r2SCAN gives half-Heusler MgCuSb (ε_biax = +3% in the (001) plane) a theoretical band-gap energy of 0.0 eV.
r2SCAN gives SrV₁₀O₁₅ [Cmce] ([010] axis strained uniaxially by +3%) (remark: doubtful) a theoretical band-gap energy of 0.0 eV.
rev-vdW-DF2 predicts that Ti2PdNiSi4 [Pm] (-3.6% uniaxial strain along [010], other dimensions held) has a theoretical band-gap energy of 0.0 eV.
OFR2 predicts that RuGa₂ [P4/mmm] has a theoretical band-gap energy of 0.0 eV. In the lab, RuGa2 (Fddd) shows a band gap of 0.36 eV (polycrystal, 95% dense, Arrhenius fit of resistivity above 500 K).
HSE12s gives CoGe [P6₃/mmc] (from an initial WZ structure) a theoretical band-gap energy of 0.0 eV. Experiment gives CoGe (P213) a band gap of 0 eV (metallic, no gap).
HSE06 gives ordered InAs₀.₅Sb₀.₅ [P4/nmm] (starting from the Pmmn structure) a theoretical band-gap energy of 0.0 eV. When InAs0.5Sb0.5 (alloy, zinc blende, F-43m) is measured, the band gap is 0.11 eV (film, 5 K, magneto-infrared transmission).
HSE06@PBE predicts that HfSn₄Se₁₀ [P3̄m1] (+1.5% equibiaxial strain in (0001), other strain components zero) has a theoretical band-gap energy of 1.2 eV.
PBE0@PBE gives ilmenite-type ZnSnO₃ [R3̄] (+1% axial strain along [0001] at fixed cross-section) a theoretical band-gap energy of 4.0 eV. When unstrained ZnSnO3 (R-3) is measured, the optical gap is 3.7 eV (at an unstated temperature, by optical absorption).